DFT results

At the PET-OMAD-S (machine-learned potential) level, TaW₄GeSi₉ in I4mm (-0.5% isotropic strain within the (001) plane) shows a volume of 14 Å³ per atom. At the PBEsol level, ordered Hf₀.₂₅Ti₀.₇₅O₂ in C2/m (-2% isotropic strain within the (100) plane) shows a longest distance from Ti to its first shell of neighbours of 2.019 Å and a strain normal to the (100) plane of 2.537 %. At the LAK level, In₆NI₃ in Fm3̄m (remark: doubtful: it includes the strain energy of another functional's geometry) shows a formation energy of 0.0 eV per atom. At the LDA level, Cu₅NiSn₂ in Amm2 (-3% biaxial (010) strain at constant perpendicular cell length) (remark: doubtful) shows an energy relative to the unstrained cell of 29.72 meV/atom. According to LDA, Li3Fe3PdO8 in R-3m (+1.6% biaxial strain in the (0001) plane) has a magnetic moment of 0.9 μB per atom. At the PBE+D3(BJ) level, Hf₃ZrS₃Se₅ in P3m1 (+3.6% isotropic strain within the (0001) plane) shows a lattice constant a of 3.810 Å, a lattice constant c of 23.41 Å, a density of 6.305 g/cm³, a mean distance to the nearest neighbour of 2.634 Å, a shortest distance from Se to its first shell of neighbours of 2.700 Å and a longest distance from Se to its first shell of neighbours of 2.702 Å. At the PBE+D3(BJ) level, BiTaTe4 in Pmn21 (+1.6% biaxial strain in the (001) plane, other dimensions held) shows a mean distance to the nearest neighbour of 2.829 Å, a shortest distance from Te to its first shell of neighbours of 2.694 Å and a longest distance from Te to its first shell of neighbours of 3.151 Å. At the PET-OMAD-S (machine-learned potential) level, SnWTe₄ in P2/m shows a formation energy of 0.0 eV per atom. At the PBE level, Co2SiO4 in Fd-3m (+1.5% biaxial strain in the (001) plane) (remark: doubtful) shows a strain normal to the (001) plane of -1.366 %. According to HSE06@PBE, ordered Cd₀.₅Zn₀.₅Se in P4̄m2 has a calculated smallest direct gap of 1.649 eV. In the lab, Cd0.5Zn0.5Se (alloy, F-43m) shows a band gap of 2.1 eV (experimental value quoted from Adachi's 2009 compilation). According to PET-OMat-S (machine-learned potential), Mo₇CrN₈ in Cm (-1.5% isotropic strain within the (001) plane) has an energy relative to the unstrained cell of 5.891 meV/atom and a mean in-plane stress, positive in tension of -7.651 GPa. At the LDA level, CdGeNP in P3m1 (remark: doubtful: it includes the strain energy of another functional's geometry) shows a formation energy of 0.0 eV per atom. According to PBEsol, Sr₂HfSnO₆ in P4/mmm (external pressure of 5 GPa) has a lattice constant a of 4.051 Å, a lattice constant c of 8.047 Å, a density of 7.149 g/cm³, a mean distance to the nearest neighbour of 2.181 Å, a shortest distance from Sr to its first shell of neighbours of 2.842 Å and a longest distance from Sr to its first shell of neighbours of 2.868 Å. According to HSE06@PBE, SrZnPF in P4/nmm has a calculated smallest direct gap of 1.670 eV. At the PBEsol level, gamma'-molybdenum monocarbide in P6₃/mmc (cell parameters taken from MoN) shows a density of states within about 0.2 eV of the Fermi level of 0.323 states/eV per atom. At the PET-OMat-S (machine-learned potential) level, Ni₂AsI in R3m shows a volume of 21 Å³ per atom.